First-principles data

[r2SCAN] Ag1 Ge1 Sc1 in P-62m, hexagonal: density = 6.79 g/cm³, energy above competing phases = -5 meV/atom, cohesive energy = 4.19 eV/atom, states at Fermi level = 0.15 per eV per atom
[scattering in proportion to the density of states in r2SCAN with spin-orbit coupling] Cu3 Na1 Se4 Ti1 in P-43m, cubic, temperature: 600, doping: 21: Seebeck coefficient with 10²¹ electrons per cm³ at 600 K, with scattering in proportion to the density of states = -106 μV/K, Seebeck coefficient with 10²¹ holes per cm³ at 600 K, with scattering in proportion to the density of states = 60 μV/K
[a learned potential, harmonic, on a structure that the potential relaxed and DFT didn't] RbClO4 (rubidium perchlorate) in I41/amd, tetragonal: lowest optical phonon at Γ (negative if imaginary) by a learned potential = -40 cm⁻¹, highest phonon at Γ without the LO shift by a learned potential = 1167 cm⁻¹, lowest phonon among the waves that double the cell (negative if imaginary) by a learned potential = -42 cm⁻¹, most imaginary phonon (negative, or 0 if there is none) by a learned potential = -42 cm⁻¹, top of the phonon spectrum by a learned potential = 1207 cm⁻¹
[r2SCAN+rVV10] Cs2Cu3Se3 in Cm: width of the clear window above the lowest plasmon = 1.25 eV, width of the hyperbolic range of photon energy = 1.21 eV, chroma C* = 14, lightness L* = 41, redness a* = -4, yellowness b* = -13
[r2SCAN] ordered Na0.5Li0.5BaF3 in Fm-3m, cubic (remark: without LO-TO splitting): highest zone-center phonon = 446 cm⁻¹
[HSE06] BiF3 (bismuth(III) fluoride) in Fm-3m, cubic: computed least direct gap = 5.95 eV
[PBEsol] Cd2 Ge1 S4 in I-42m, tetragonal: magnetic moment = 0.00 μB per atom
[r2SCAN+rVV10] β-zirconium monosilicide: volume = 17.5 Å³ per atom; vs expt.: volume = 17.49 Å³/atom (diffraction)